Calculated properties

Calculations on MnSn₂ (I4/mcm) with DFT (PBEsol) yield a volume of 19 Å³/atom. Experiment gives it a volume of 20.13 Å³/atom (diffraction).